Computed values

PET-OMAD-S (machine-learned potential) predicts that Sc2PBi (space group P63/mmc) (+1.5% biaxial strain in the (11-20) plane) has a lowest optical-branch frequency at the BZ center (negative for an imaginary mode) of 49.56 cm-1.

r2SCAN+SOC gives CaCuAl (space group P-62m, No. 189) a density of states within about 0.2 eV of the Fermi energy of 0.508 states/eV per atom.

DFT (r2SCAN) predicts that Ti2Ga (space group Cmcm, No. 63) (remark: without LO-TO splitting) has a highest optical phonon frequency at Γ of 276 cm-1.

r2SCAN+D3(BJ) predicts that AsSeCl (space group C2/m, No. 12) (at 3 GPa) has a volume of 22.3 A^3/atom.

DFT-PBEsol gives CdHgZn2S4 (space group I-42m, No. 121) an incompressibility of 69 GPa.

hybrid DFT (HSE06) gives SnGe4SSe4 (space group R3m, No. 160) (-1% uniaxial strain along [0001]) a volume of 23.6 A^3/atom.

hybrid DFT (HSE06) predicts that hexagonal close-packed Al (-1.6% uniaxial strain along [0001]) (remark: doubtful) has an elastic strain energy of 1.765 meV atom⁻¹.

DFT-PBEsol gives Al2TeSSe (space group Cc) (on the lattice of Ga2TeSSe) a lowest optical-branch frequency at the BZ center (negative for an imaginary mode) of 48.65 cm-1, a mean electronic dielectric constant ε_∞ of 5.689 and an isotropically averaged refractive index n(λ → ∞) of 2.385.

DFT-PBEsol gives Sn2GePb5 (space group Pm, No. 6) (+3% biaxial strain in the (001) plane) a volume of 38.5 A^3/atom.

DFT-PBEsol gives ZnO (space group P3m1) a volume of 11.8 A^3/atom. Experiment gives ZnO (P63mc) a volume of 11.90 Å³/atom (298 K, diffraction).

DFT (r2SCAN) gives In3Ga2AlAs6 (space group Pmm2, No. 25) a volume of 25.5 A^3/atom.

DFT-PBEsol gives MgCo4Te2Se3 (space group P1) a crystallographic density D_x of 6.812 g cm⁻³, an average nearest-neighbor distance ⟨d_NN⟩ of 2.325 angstrom, a unit-cell edge length a of 5.645 angstrom, a b-axis lattice constant of 6.287 angstrom, a unit-cell edge length c of 6.362 angstrom and an average nearest-neighbor distance at the 4-coordinate Co site of 2.359 angstrom.

OFR2 predicts that In3AlP2Sb2 (space group Cm, No. 8) has a reciprocal of the direction-averaged inverse hole effective mass of 0.101 m_e.

DFT-PBEsol gives YPtP2 (space group I-4m2, No. 119) a lowest optical-branch frequency at the BZ center (negative for an imaginary mode) of 110.1 cm-1, a phonon-limited basal-plane resistivity at 300 K of 27.70 micro-ohm cm, a 300 K lattice-scattering resistivity along c of 24.04 micro-ohm cm, an EPC constant λ of 0.511 and an electron mean free path (EMFP) at 300 K of 7.007 nm.

r2SCAN+D3(BJ) predicts that LaSeBr (space group P4/nmm, No. 129) (remark: without LO-TO splitting) has a highest optical phonon frequency at Γ of 193 cm-1.

WC predicts that Sm2Rh6BC (space group Fm-3m, No. 225) has a total magnetic moment per atom of 1.00 μB per atom.